Sn4HfSSe9, Al_Sn (site 2 of 4) in a sheet, 12.5% Al substitution by r²SCAN+rVV10 (remark: doubtful) -> work function 6.30 eV
Ac4Ag4O4SeS3 in I4mm by DFT-r2SCAN -> mean electron mass 0.27 m_e
VMo2CrN4 in P-6m2, Ti substituting for Mo, 1 in 8 by DFT-HSE06 -> density of states within about 0.4 eV of the Fermi level 0.328 states/eV per atom
tetragonal CoMoTa2 in P4/mmm, No. 123 by vdW-DF-C09 (remark: doubtful: it includes the strain energy of another functional's geometry) -> energy of formation -0.16 eV/atom
tetragonal NiPdCoFe in P4mm, No. 99, (110) surface plane, film 5.4 angstroms in thickness by DFT-HSE06 (remark: doubtful: it includes the strain energy of another functional's geometry) -> surface energy 1.49 J/m2
ScRh4 in I4/m, (110) surface, 4.3 Å film by rev-vdW-DF2 (remark: doubtful: it includes the strain energy of another functional's geometry) -> surface energy 2.51 J/m2
orthorhombic WHfMn2O8 in Cmmm, No. 65, (010) surface plane, film 7.0 angstroms in thickness by HSEsol (remark: not the ground state) -> calculated band gap 2.96 eV
cubic Rb2SiF6 in Fm-3m, No. 225, (110) surface plane, film 11.9 angstroms in thickness by HSE06@PBE -> calculated band gap 8.71 eV
tetragonal TaCs2BrI5 in I4mm, No. 107, Se_Br, sublattice concentration 1/4 by DFT-PBEsol -> substitution energy 0.41 eV
monoclinic TiInTlF6 in Cm, No. 8, (010) surface plane, film 6.0 angstroms in thickness by HISS -> electron affinity 2.76 eV
monoclinic TiAl2PbO6 in C2/c, No. 15, (001) surface plane, film 5.5 angstroms in thickness by DFT-HSE06 -> calculated band gap 4.52 eV
orthorhombic SnNi2Sb in Pmmn, No. 59, As_Sb, sublattice concentration 1/8 by DFT-HSE06 -> density of states within about 0.4 eV of the Fermi level 0.342 states/eV per atom
hexagonal Pd2La2SiAs in P-6m2, No. 187, (11-20) surface plane, film 4.3 angstroms in thickness by DFT-r2SCAN -> calculated band gap 0.00 eV
orthorhombic Mn3Cs2Te4 in Ibam, No. 72 by DFT (LDA) (remark: not the ground state) -> largest spin moment on one atom 4.645 μB
monoclinic BiBa2As5 in Cm, No. 8 by DFT-HSE06 -> calculated band gap 0.00 eV
orthorhombic MoNbSSe3 in Pmm2, No. 25, neutral V_Nb (next to 6 Se), supercell size: 24 atoms by DFT (LDA) (remark: doubtful: the cell, or its vacuum, may be too small for this result) -> density of states within about 0.4 eV of the Fermi level 0.425 states/eV per atom
cubic InLaMgSr in F-43m, No. 216, (110) surface plane, film 14.0 angstroms in thickness by r²SCAN+rVV10 -> calculated band gap 0.00 eV
orthorhombic Ag2SiSe3 in Cmc2_1, No. 36, (100) surface plane, film 12.0 angstroms in thickness by DFT (LDA) -> calculated band gap 1.06 eV
tetragonal Si5CGe4 in I-4, No. 82, neutral Si_Ge, 40-atom simulation cell, with respect to the elemental phases by DFT-HSE06 (remark: doubtful: it includes the strain energy of another functional's geometry) -> defect formation energy -0.05 eV
monoclinic Al2Se3 in Cm, No. 8 by DFT-HSE06 -> volume 25.4 Å³/atom; vs measured: Al2Se3 (Cc): volume 24.63 Å³/atom (diffraction)
ScNbPt2Sn2 in Pmn21, neutral Sc vacancy, 24-atom cell by DFT-r2SCAN -> mean outward shift of the defect site's first shell of neighbours -0.027 Å, largest shift of a host atom 0.202 Å
tetragonal Ga3Re in P4_2/mnm, No. 136, (100) surface plane, film 6.5 angstroms in thickness by DFT-PBEsol -> density of states within about 0.2 eV of the Fermi level 0.528 states/eV per atom
tetragonal GaCuPt2 in I4/mmm, No. 139, neutral V_Cu, supercell size: 32 atoms by DFT-PBEsol -> density of states within about 0.4 eV of the Fermi level 0.280 states/eV per atom
rhombohedral V6Ta7 in R-3m, No. 166, (10-11) surface plane, film 12.9 angstroms in thickness by DFT-r2SCAN -> work function 4.09 eV
tetragonal Nb3TiC2N2 in I4/mmm, No. 139, Hf_Nb (next to 2 C and 4 N), sublattice concentration 1/12 by MACE-MPA-0 (machine-learned potential) -> substitution energy -1.91 eV
HfNbAg in P4/nmm, (100) surface, 5.1 Å film by DFT-PBEsol -> density of states within about 0.2 eV of the Fermi level 0.929 states/eV per atom
tetragonal TaSiTe in P4/nmm, No. 129 by optB88-vdW -> density of states within about 0.2 eV of the Fermi level 0.427 states/eV per atom
monoclinic NbTi3Ge5Si3 in P2, No. 3, Cu_Ge (next to 4 Ge, 1 Nb, 5 Si and 4 Ti), sublattice concentration 1/15 by PET-OMAD-S (machine-learned potential) -> substitution energy 0.87 eV
monoclinic Ga9Zn2Ca3 in C2/m, No. 12, Hg_Ga (12-fold site), sublattice concentration 1/18 by DFT-r2SCAN -> lattice constant a 13.50 Å, lattice constant b 9.800 Å, lattice constant c 4.296 Å, mean distance from the doped site to its 12 nearest neighbours 3.049 Å, change in volume per atom 1.071 %
Zr4Ti4Cu3Ag in I4mm by DFT-r2SCAN -> density of states within about 0.4 eV of the Fermi level 0.840 states/eV per atom, highest zone-centre vibration of the computed cell 284.1 cm⁻¹
rhombohedral PtRu in R-3m, No. 166, (10-11) surface plane, film 9.3 angstroms in thickness by HSE12s -> density of states within about 0.2 eV of the Fermi level 0.854 states/eV per atom
trigonal AlGa3P2Sb2 in P3m1, No. 156, (11-20) surface plane, film 10.2 angstroms in thickness by DFT-r2SCAN -> mean distance to the nearest neighbour 2.417 Å, distance between the film's outermost nuclei 9.160 Å, shortest distance between two atoms 2.296 Å